r2SCAN gives γ-Nb4N3 (-1.5% strain applied along the [110] axis) a cell volume per atom of 11.8 Å3/atom.
GFN1-xTB (tight binding) gives In5BP2As4 in #99 a cell volume per atom of 18.9 Å3/atom.
r2SCAN gives monoclinic Ba2BiTaO6 a cell volume per atom of 15.8 Å3/atom.
SevenNet-l3i5 (machine-learned potential) predicts that La3Cu4Ge4 in #217 has a cell volume per atom of 20.0 Å3/atom.
HSE06 predicts that LiTlTiF6 in #149 (+3% equibiaxial strain in (0001)) has a cell volume per atom of 16.9 Å3/atom.
rMS-RPBEl gives TaNi4Al5 in #123 a cell volume per atom of 12.8 Å3/atom.
PET-OMat-S (machine-learned potential) gives Nb4Pd3PtSi8 in #121 a cell volume per atom of 15.4 Å3/atom.
r2SCAN predicts that Ag5Pd5Sn2 in #47 (ordered Pmmm structure with 67% unlike-atom pairs) has a cell volume per atom of 16.8 Å3/atom.
r2SCAN+D3(BJ) predicts that C34H44 in P-1 (remark: doubtful: the cell isn't fully relaxed) has a cell volume per atom of 8.1 Å3/atom. Experimentally, it has a volume of 8.63 Å³/atom (223 K, diffraction).
PBEsol predicts that BaCu2O2 in #141 has a cell volume per atom of 16.1 Å3/atom. In experiments on it, the volume is 16.48 Å³/atom (diffraction).
r2SCAN gives NiCo3Si8 in Cmmm a cell volume per atom of 12.6 Å3/atom.
WC predicts that ordered InBr0.8I0.2 in #12 has a cell volume per atom of 35.2 Å3/atom.
LDA gives LaAu in P63/mmc (remark: doubtful: it relaxed to a cell whose proportions differ from the given one's by over 8%) a cell volume per atom of 28.2 Å3/atom.
PET-OMat-S (machine-learned potential) predicts that Mo10Si6C in #162 has a cell volume per atom of 13.9 Å3/atom.
PBEsol+D3 gives ordered AlP0.4As0.2Sb0.4 in #119 a cell volume per atom of 24.1 Å3/atom.
LDA gives Ta2WVS8 in #44 (at a pressure of 1.5 GPa) a cell volume per atom of 16.8 Å3/atom.
MACE-MPA-0 (machine-learned potential) predicts that VPd6Au2 in #12 has a cell volume per atom of 15.7 Å3/atom.
r2SCAN gives TiAu6Sn in #12 (+1.5% equibiaxial strain in (001)) a cell volume per atom of 18.1 Å3/atom.
rigid-ion Morse (force field) predicts that Ba3ZrTi2O9 in #25 (remark: doubtful) has a cell volume per atom of 13.5 Å3/atom.
PET-OMat-S (machine-learned potential) predicts that Ti2Si2CrC5 in P3m1 has a cell volume per atom of 11.7 Å3/atom.
vdW-DF-cx predicts that K2GeF6 in #164 (+1.2% equibiaxial strain in (0001)) has a cell volume per atom of 14.9 Å3/atom. Experiment gives unstrained K2GeF6 (P-3m1) a volume of 14.13 Å³/atom (diffraction).
LDA gives MoNi7 in P-6m2 (+0.5% biaxial strain in the (0001) plane) a cell volume per atom of 10.7 Å3/atom.
HSE06 predicts that ordered Sr1.5Ca1.5Si5 in #5 has a cell volume per atom of 22.9 Å3/atom.
r2SCAN gives Ti3Nb2C4 in #12 (-3.6% equibiaxial strain in (010)) a cell volume per atom of 11.1 Å3/atom.
GFN1-xTB (tight binding) gives Ru9Pt in #187 (at a pressure of 10 GPa) a cell volume per atom of 13.9 Å3/atom.
PBEsol gives cubic LaAlO3 a cell volume per atom of 10.7 Å3/atom. When it is measured, the volume is 11.08 Å³/atom (diffraction).
PET-OMat-S (machine-learned potential) gives Hg5ZnS2Te4 in #8 a cell volume per atom of 32.1 Å3/atom.
rSCAN predicts that YTiTaO6 in #163 has a cell volume per atom of 12.4 Å3/atom.
r2SCAN predicts that Ti3SiB in #63 has a cell volume per atom of 14.2 Å3/atom.
PBEsol predicts that Ti3CoS6 in #148 has a cell volume per atom of 15.6 Å3/atom.
PBEsol gives LuNiPb in #186 (at a pressure of 2 GPa) a cell volume per atom of 19.5 Å3/atom.
EAM (force field) gives AgCu2 in #63 a cell volume per atom of 14.0 Å3/atom.